{"compound": "InVO4", "space_group": "Cmcm", "system": "on the r2SCAN structure", "method": "G0W0@PBE", "computed band gap [eV]": 5.08}
{"compound": "Ni3Mn2V(PO4)6", "space_group": "P1", "method": "r2SCAN+U", "computed band gap [eV]": 0.15}
{"compound": "Cu₃POSe₃", "space_group": "Cm", "method": "GW (G0W0@r2SCAN)", "computed band gap [eV]": 1.21}
{"compound": "Sr2GaTcO6", "space_group": "Fm-3m", "method": "HSE06", "computed band gap [eV]": 0.66}
{"compound": "Rb₂Cu₂TiS₄", "space_group": "P4₂/mcm", "system": "r2SCAN-optimized structure", "method": "G0W0@PBE", "computed band gap [eV]": 3.07, "lab value": "band gap 2.19 eV (optical absorption)"}
{"compound": "TlNp₂Br₈", "space_group": "P1̄", "method": "HSE06", "computed band gap [eV]": 0.89}
{"compound": "Ce(OH)₂Cl", "space_group": "P2₁/m", "method": "HSE06", "computed band gap [eV]": 4.31}
{"compound": "RbTi₂Cl₈", "space_group": "P1̄", "method": "HSE06", "computed band gap [eV]": 0.16}
{"compound": "Ba₂CuGa", "space_group": "Cm", "method": "r2SCAN+rVV10", "computed band gap [eV]": 0.00}
{"compound": "Mn₂AsO₆", "space_group": "P4₂/mnm", "method": "HSE06", "computed band gap [eV]": 0.55}
{"compound": "Cu₂ZnSnSeS₃", "space_group": "P1", "method": "GW (G0W0@r2SCAN)", "computed band gap [eV]": 1.02}
{"compound": "CuIn₃P₂S₂", "space_group": "P4̄m2", "method": "GW (G0W0@HSE06)", "computed band gap [eV]": 1.19}
{"compound": "CuAlSeS", "space_group": "Cc", "method": "GW (G0W0@r2SCAN)", "computed band gap [eV]": 2.87}
{"compound": "K₂LiCdF₆", "space_group": "Fm3̄m", "method": "HSE06", "computed band gap [eV]": 0.25}
{"compound": "Na₃U₂HfN₆", "space_group": "C2/m", "method": "HSE06", "computed band gap [eV]": 2.19}
{"compound": "ScCr₂HfS₆", "space_group": "R3", "method": "HSE06", "computed band gap [eV]": 0.32}
{"compound": "Tl3CuNb2Se12", "space_group": "P21/c", "system": "on the r2SCAN+rVV10 structure", "method": "G0W0@r2SCAN, plus r2SCAN's shift by spin-orbit coupling", "computed band gap [eV]": 1.70}
{"compound": "CrMnRuGe", "space_group": "I4̄m2", "method": "r2SCAN", "computed band gap [eV]": 0.00}
{"compound": "CuGaCl₄", "space_group": "P4̄2c", "method": "GW (G0W0@r2SCAN)", "computed band gap [eV]": 4.53}
{"compound": "Rb₂PaF₇", "space_group": "C2/c", "method": "GW (G0W0@r2SCAN)", "computed band gap [eV]": 8.28}
{"compound": "(AsₓSb₁₋ₓ)₂Te₃ (x = 0.6335)", "space_group": "R3̄m", "system": "random mixed crystal", "method": "HSE06", "computed band gap [eV]": 0.57}
{"compound": "Rb₂ScNpS₄", "space_group": "P2/m", "method": "HSE06", "computed band gap [eV]": 1.26}
{"compound": "Cu₂CdSnTeSe₃", "space_group": "Cm", "method": "GW (G0W0@HSE06)", "computed band gap [eV]": 0.80}
{"compound": "TlAgOsCl₆", "space_group": "C2", "method": "r2SCAN+rVV10", "computed band gap [eV]": 0.39}
{"compound": "Fe₄Te₃Se", "space_group": "Cmm2", "method": "HSE06", "computed band gap [eV]": 1.35}
{"compound": "Cu₂InAlSe₂S₂", "space_group": "P1", "method": "GW (G0W0@r2SCAN)", "computed band gap [eV]": 1.74}
{"compound": "Rb₂LaUSe₄", "space_group": "P2/m", "method": "HSE06", "computed band gap [eV]": 1.15}
{"compound": "body-centered cubic trisilver phosphate", "system": "r2SCAN-optimized structure", "method": "G0W0@r2SCAN, plus r2SCAN's shift by spin-orbit coupling", "computed band gap [eV]": 2.39}
{"compound": "MnAlO₄", "space_group": "I4₁md", "method": "HSE06", "computed band gap [eV]": 0.12}
{"compound": "SrBiPtO₆", "space_group": "P312", "method": "HSE06", "computed band gap [eV]": 0.55}
{"compound": "Sr₂CoO₄", "space_group": "Pmmn", "method": "HSE06", "computed band gap [eV]": 0.00}
{"compound": "Ba₃LaIr₂O₉", "space_group": "P6₃/mmc", "method": "HSE06", "computed band gap [eV]": 0.68}